We ran HSE06 hybrid DFT on In2Ga2AsSb3 (No. 25) and found that its calculated min. direct gap is 0.211 eV.
We ran HSE06 hybrid DFT on AlB2P3 (No. 156) and found that its calculated min. direct gap is 2.271 eV.
We ran HSE06 hybrid DFT on AlGaNb2O8 (No. 8) and found that its calculated min. direct gap is 5.373 eV.
When HfZr2TiO8 (No. 111) (biaxial ε∥ = -0.5%, (100) plane) is calculated with optPBE-vdW, the calculated min. direct gap is 3.354 eV.
We ran HISS+SOC on AlPO4 (P21) and found that its calculated min. direct gap is 8.332 eV.
Experiment gives PbHfO3 (perovskite, Pbam) a band gap of 3.4 eV (optical measurement). We ran DFT (PBEsol) on PbHfO3 (No. 148) and found that its calculated min. direct gap is 3.436 eV.
In experiments on CuCNS (rhombohedral beta-CuCNS, R3m), the smallest direct gap is 3.84 eV (film, UV-vis absorption). When 3R β-CuCNS (R3m) is calculated with TASK, the calculated min. direct gap is 3.679 eV.
We ran rVV10 on VS2IBr (P-1) (on the lattice of NbS2IBr) and found that its calculated min. direct gap is 0.734 eV.
We ran M06-SX on NaBiSe2 (R3m) and found that its calculated min. direct gap is 2.096 eV.
When unstrained AlAs (F-43m) is measured, the smallest direct gap is 3.01 eV (300 K). When AlAs (biaxial ε∥ = -0.75%, (110) plane) is calculated with HSE06 hybrid DFT, the calculated min. direct gap is 2.928 eV.
When Cd4HgSeTe4 (No. 82) (uniaxial strain ∥ [110]: +2.4%, transverse dimensions constant) is calculated with r2SCAN meta-GGA, the calculated min. direct gap is 0.669 eV.
We ran WC on LaPbO2Br (No. 107) (biaxial ε∥ = +1%, (001) plane) and found that its calculated min. direct gap is 2.969 eV.